Computed values

With rev-vdW-DF2, we obtain for KCdInSb$_{2}$ [Pnma] a formation energy of -0.26 eV per atom.
Calculations on α-GaF$_{3}$ with r2SCAN yield a formation energy of -2.90 eV per atom. In the lab, it shows a formation enthalpy of -1160 kJ/mol (298 K, thermochemical tables).
Calculations on Zn$_{2}$SnN$_{3}$ [Cmc2$_{1}$] with r2SCAN+rVV10 yield a formation energy of 0.07 eV per atom.
With r2SCAN+U, we obtain for V$_{4}$W$_{5}$O$_{25}$ [I-4] a formation energy of -2.13 eV per atom.
Calculations on ordered BaIn$_{1.5}$Ga$_{0.5}$P$_{2}$ [P3m1] with r2SCAN+rVV10 yield a formation energy of -0.75 eV per atom.
With PBEsol, we obtain for U2Mo2C3 [C2/m] a formation energy of -0.23 eV per atom.
With r2SCAN+U, we obtain for Cd$_{2}$NiMnO$_{4}$ [P2/c] a formation energy of -1.42 eV per atom.
With r2SCAN+rVV10, we obtain for Ra$_{3}$GeO [P6$_{3}$/mmc] a formation energy of -1.29 eV per atom.
Calculations on In$_{2}$NbS$_{2}$ [P-6m2] with r2SCAN+rVV10 yield a formation energy of -0.86 eV per atom.
Calculations on Ta4WSb3As [Cm] with r2SCAN+rVV10 yield a formation energy of -0.24 eV per atom.
Calculations on cubic Y$_{2}$O$_{3}$ [Ia-3] (without spin polarization) with vdW-DF-cx yield a formation energy of -3.72 eV per atom. Experiment gives Y2O3 (cubic, Ia-3) a formation enthalpy of -455.4 kcal/mol (298 K).
Calculations on Sr3Mg2CdZn3Sb6 [Cm] with r2SCAN yield a formation energy of -0.72 eV per atom.
Calculations on PbFe$_{2}$O$_{4}$ [Pnma] with r2SCAN+U yield a formation energy of -1.49 eV per atom.
Calculations on Rb$_{8}$YBi$_{7}$O$_{16}$ [P2] (without spin polarization) with r2SCAN yield a formation energy of -1.60 eV per atom.
Calculations on ThSc$_{2}$Pd [Cmcm] with r2SCAN yield a formation energy of -0.41 eV per atom.
Calculations on MgSn$_{2}$Sb$_{2}$ [Cmc2$_{1}$] with r2SCAN+rVV10 yield a formation energy of -0.03 eV per atom.
Calculations on Mg$_{5}$ZnSn$_{6}$Sb$_{12}$ [I-4] with r2SCAN yield a formation energy of -0.20 eV per atom.
Calculations on La4NdRu4As2P2O6 [I4/mmm] with r2SCAN yield a formation energy of -2.36 eV per atom.
Calculations on HfNb$_{2}$S$_{9}$ [P2$_{1}$/m] with vdW-DF-cx yield a formation energy of -1.02 eV per atom.
Calculations on Ge$_{5}$Si [C222$_{1}$] with r2SCANh yield a formation energy of 0.19 eV per atom.
With r2SCAN+rVV10, we obtain for MgIrBi [F-43m] a formation energy of -0.16 eV per atom.
With r2SCANh, we obtain for Sr$_{2}$Si(CN$_{2}$)$_{4}$ [I-42m] a formation energy of -0.62 eV per atom.
Calculations on CsCd$_{2}$AlTe$_{4}$ [P3$_{1}$21] with r2SCAN yield a formation energy of -0.74 eV per atom.
With r2SCAN+rVV10, we obtain for Ta2WSb [P42/mmc] a formation energy of 0.00 eV per atom.
With r2SCAN, we obtain for Li$_{2}$PtH$_{2}$ [I4/mmm] a formation energy of -0.55 eV per atom.
With r2SCAN+rVV10, we obtain for HfTi$_{2}$B$_{6}$ [C2/m] a formation energy of -1.10 eV per atom.
Calculations on Ac$_{4}$Si$_{3}$ [I-43d] with r2SCAN yield a formation energy of -0.65 eV per atom.
With r2SCAN, we obtain for TiTa$_{3}$B$_{8}$ [P6/mmm] a formation energy of -0.81 eV per atom.
Calculations on IrPtP$_{3}$S [P2$_{1}$] with r2SCAN yield a formation energy of -0.82 eV per atom.
Calculations on Nb4MoGe2P [I4/mcm] with r2SCAN yield a formation energy of -0.59 eV per atom.
Calculations on CsSnTeF [P4mm] with r2SCAN+rVV10 yield a formation energy of -1.47 eV per atom.
Calculations on Li$_{4}$RuBe$_{12}$Al$_{12}$ [I-43m] with r2SCAN yield a formation energy of 0.03 eV per atom.